First-principles data

* MgLa2SiO6 in R-3, Ga substituting for Mg, 1 in 7: DFT-HSE06 calculated width of the largest electronic gap close to E_F 5.115 eV, calculated electronic gap between occupied and empty levels 0.000 eV
* monoclinic MoMg3N4 in C2/m, No. 12: DFT-HSE06 calculated width of the largest electronic gap close to E_F 2.703 eV, calculated electronic gap between occupied and empty levels 2.703 eV
* orthorhombic ordered Sr0.5Ca0.5HfO3 in Imm2, No. 44, In_Hf, 1 in 6: DFT-PBEsol calculated width of the largest electronic gap close to E_F 4.240 eV, calculated electronic gap between occupied and empty levels 0.000 eV
* orthorhombic ordered Sn0.5Ge0.5O2 in Cmmm, No. 65, Fe_Ge, 1 in 8: sX-LDA (remark: doubtful) calculated width of the largest electronic gap close to E_F 1.288 eV
* rhombohedral MgSrSe2 in R-3m, No. 166, Rb_Sr, 1 in 7: optB88-vdW calculated width of the largest electronic gap close to E_F 2.100 eV, calculated electronic gap between occupied and empty levels 0.000 eV
* trigonal HgScRbBr6 in P312, No. 149: DFT-HSE06 calculated width of the largest electronic gap close to E_F 3.203 eV, calculated electronic gap between occupied and empty levels 3.203 eV
* orthorhombic ordered Cd0.75Zn0.25S0.75Se0.25 in Amm2, No. 38: r²SCANh calculated width of the largest electronic gap close to E_F 1.850 eV, calculated electronic gap between occupied and empty levels 1.850 eV
* GdTlS2 in R-3m, P substituting for S, 12.5% P: DFT-HSE06 calculated width of the largest electronic gap close to E_F 1.167 eV, calculated electronic gap between occupied and empty levels 0.000 eV
* gamma-gallium selenide: MS0 calculated width of the largest electronic gap close to E_F 1.412 eV, calculated electronic gap between occupied and empty levels 1.412 eV [measured: band gap = 2.0 eV]
* trigonal Sn3TiS6Se2 in P-3m1, No. 164: HSE06+D3(BJ) calculated width of the largest electronic gap close to E_F 1.171 eV, calculated electronic gap between occupied and empty levels 1.171 eV
* vanadium diselenide, Cl_Se in a sheet, 1 in 24: HISS calculated width of the largest electronic gap close to E_F 1.177 eV, calculated electronic gap between occupied and empty levels 1.177 eV, total spin magnetic moment of the cell 13 Bohr magnetons, largest single-site spin moment (m_max) 1.596 Bohr magnetons
* alpha-vanadium pentoxide in Pmmn, No. 59, Ga_V, 1 in 8: DFT-HSE06 (remark: doubtful: it relaxed to a cell whose proportions differ from the given one's by over 8%) calculated width of the largest electronic gap close to E_F 2.828 eV, calculated electronic gap between occupied and empty levels 2.828 eV, total spin magnetic moment of the cell 2 Bohr magnetons, largest single-site spin moment (m_max) 1.536 Bohr magnetons [measured: undoped V2O5 (Pmmn): band gap = 2.3 eV]